Task: estimate the GGA-PBE result for OsBC [P-6m2].
Answer: density of states within about 0.2 eV of the Fermi level 0.672 states/eV per atom and mean Fermi velocity 5.312 10⁵ m/s

Q: What does MS2 give for orthorhombic HfWSi$_4$ [F222, #22]?
A: The density of states within about 0.2 eV of the Fermi level is 0.245 states/eV per atom.

Task: estimate the GGA-PBE result for monoclinic AuSb$_4$ [C2/c, #15].
Answer: density of states within about 0.2 eV of the Fermi level 0.448 states/eV per atom

Task: estimate the GFN1-xTB (tight binding) result for FeB3N4 [P-6m2] (at 0.5 GPa).
Answer: density of states within about 0.2 eV of the Fermi level 0.139 states/eV per atom

Task: estimate the AM05 result for tetragonal NaCrN$_2$ [I$\bar{4}$2d, #122] (-1.6% (001) biaxial strain).
Answer: density of states within about 0.2 eV of the Fermi level 0.534 states/eV per atom, spin polarisation near the Fermi level 6.13 % and largest spin moment on one atom 0.660 μB

Q: What does GGA-PBEsol give for trigonal SnGe$_6$Pb [P3m1, #156]?
A: The density of states within about 0.2 eV of the Fermi level is 0.288 states/eV per atom.

Task: estimate the r²SCAN result for fcc iridium (at 10 GPa).
Answer: density of states within about 0.2 eV of the Fermi level 0.856 states/eV per atom, mean Fermi velocity 8.318 10⁵ m/s and melting point 2825 K
Experimentally, Ir (fcc, Fm-3m) at ambient pressure has a melting point of 2720 K.

Q: What does GGA-PBE give for rhombohedral AuInSeTe [R3m, #160] (+2.4% [0001] uniaxial strain)?
A: The density of states within about 0.2 eV of the Fermi level is 0.210 states/eV per atom and the mean Fermi velocity is 4.282 10⁵ m/s.

Q: What does LDA give for rhombohedral CoPSe$_3$ [R$\bar{3}$, #148]?
A: The density of states within about 0.2 eV of the Fermi level is 0.357 states/eV per atom.

Q: What does PBE+SOC give for cubic NiW$_2$ [Fm$\bar{3}$m, #225]?
A: The density of states within about 0.2 eV of the Fermi level is 1.201 states/eV per atom.

Q: What does GGA-PBEsol give for tetragonal VWO$_5$ [I4mm, #107] (in the unit cell of SnWO$_5$)?
A: The density of states within about 0.2 eV of the Fermi level is 0.385 states/eV per atom, the spin polarisation near the Fermi level is 56.54 % and the largest spin moment on one atom is 0.783 μB.

Task: estimate the rev-vdW-DF2 result for rhombohedral tantalum(IV) sulfide [R$\bar{3}$m, #166].
Answer: density of states within about 0.2 eV of the Fermi level 0.495 states/eV per atom, mean Fermi velocity 5.232 10⁵ m/s, Drude plasma energy (mean over directions) 4.625 eV, Drude plasma energy (in the basal plane) 5.558 eV, Drude plasma energy (along c) 1.552 eV and resistivity times mean free path, ρλ (mean over directions) 13.84 10⁻¹⁶ Ω m²
In experiments on TaS2 (P63/mmc), the plasma energy is 2.98 eV (roughly, in the basal plane, from the integrated optical conductivity, on a single crystal) and the plasma energy is 2.98 eV (single crystal, in the basal plane, in-plane reflectivity).

Q: What does GGA-PBE give for rhombohedral MgCuPCl [R3m, #160]?
A: The density of states within about 0.2 eV of the Fermi level is 0.265 states/eV per atom and the mean Fermi velocity is 6.211 10⁵ m/s.

Q: What does GGA-PBEsol give for B2 HfRu [Pm-3m]?
A: The density of states within about 0.2 eV of the Fermi level is 0.232 states/eV per atom, the mean Fermi velocity is 7.083 10⁵ m/s, the shear modulus (Hill average) is 103.5 GPa, the Young's modulus (Hill average) is 267.3 GPa, the elastic constant C11 is 400.6 GPa and the elastic constant C12 is 119.2 GPa.

Q: What does PBE+SOC give for trigonal TaMoN$_2$ [P$\bar{3}$m1, #164]?
A: The density of states within about 0.2 eV of the Fermi level is 0.404 states/eV per atom.

Task: estimate the GGA-PBEsol result for an atomically thin sheet of VWS4 (biaxial strain ε_∥ = -1.5%).
Answer: density of states within about 0.2 eV of the Fermi level 0.557 states/eV per atom, energy relative to the unstrained cell 7.353 meV/atom and mean in-plane stress, positive in tension -2.419 N/m

Task: estimate the GGA-PBE result for hexagonal silicon carbide [P6$_3$/mmc, #194].
Answer: density of states within about 0.2 eV of the Fermi level 0.120 states/eV per atom and energy relative to the P63mc structure 786.5 meV/atom

Task: estimate the BLYP result for tetragonal Fe$_2$CoPd$_5$ [P4/mmm, #123] (biaxially strained by +1.5% in the (100) plane, cell otherwise fixed).
Answer: density of states within about 0.2 eV of the Fermi level 0.699 states/eV per atom, spin polarisation near the Fermi level -60.23 % and largest spin moment on one atom 3.185 μB

Task: estimate the GGA-PBE result for rhombohedral HgRuP$_2$ [R3m, #160].
Answer: density of states within about 0.2 eV of the Fermi level 0.793 states/eV per atom and mean Fermi velocity 3.728 10⁵ m/s

Task: estimate the MS2 result for monoclinic ZrNb$_2$PdSi$_4$ [Pm, #6].
Answer: density of states within about 0.2 eV of the Fermi level 0.416 states/eV per atom

Q: What does rSCAN give for TaZrCN [R3m]?
A: The density of states within about 0.2 eV of the Fermi level is 0.285 states/eV per atom and the mean Fermi velocity is 7.836 10⁵ m/s.

Task: estimate the GGA-PBEsol result for rhombohedral AgAsSe$_2$ [R$\bar{3}$m, #166] (at 0.5 GPa).
Answer: density of states within about 0.2 eV of the Fermi level 0.159 states/eV per atom and mean Fermi velocity 5.156 10⁵ m/s

Task: estimate the r²SCAN result for trigonal InGa$_2$SbBi$_2$ [P3m1, #156] (-0.75% (0001) biaxial strain).
Answer: density of states within about 0.2 eV of the Fermi level 0.038 states/eV per atom, energy relative to the unstrained cell 1.127 meV/atom and mean in-plane stress, positive in tension -0.692 GPa

Q: What does optB88-vdW give for cubic NiFe [Pm$\bar{3}$m, #221]?
A: The density of states within about 0.2 eV of the Fermi level is 1.514 states/eV per atom, the mean Fermi velocity is 2.457 10⁵ m/s, the spin polarisation near the Fermi level is -83.09 % and the largest spin moment on one atom is 2.641 μB.
Experimentally, Fe0.5Ni0.5 (alloy, Fm-3m) has an ordered moment of 2.6 μB (for Fe, neutron diffraction and magnetometry).